| Compound | Symmetry | Functional | Cell volume per atom [A^3/atom] | observed |
|---|---|---|---|---|
| BaLu2S4 | Pnma | r²SCANh | 24.6 | volume 24.44 Å³/atom (293 K, diffraction) |
| half-Heusler TaRhSn | - | r²SCAN+rVV10 | 19.3 | - |
| CaFe11O16 | P1 | r²SCAN+U | 11.2 | - |
| hexagonal ThCo$_3$Ni$_2$ | P6/mmm, No. 191 | r2SCAN | 14.0 | - |
| monoclinic WP$_2$O$_7$ | P2$_1$/c, No. 14 | r2SCAN | 14.1 | WP2O7 (Pa-3): volume 12.56 Å³/atom (diffraction) |
| tetragonal BaZnSb$_2$ | P4/nmm, No. 129 | r2SCAN | 30.4 | - |
| monoclinic CsFeF$_3$ | C2/c, No. 15 | r2SCAN | 18.0 | CsFeF3 (P63/mmc): volume 16.31 Å³/atom (diffraction) |
| orthorhombic CsCu$_2$Cl$_3$ | Cmcm, No. 63 | PBE | 28.6 | volume 26.32 Å³/atom (diffraction) |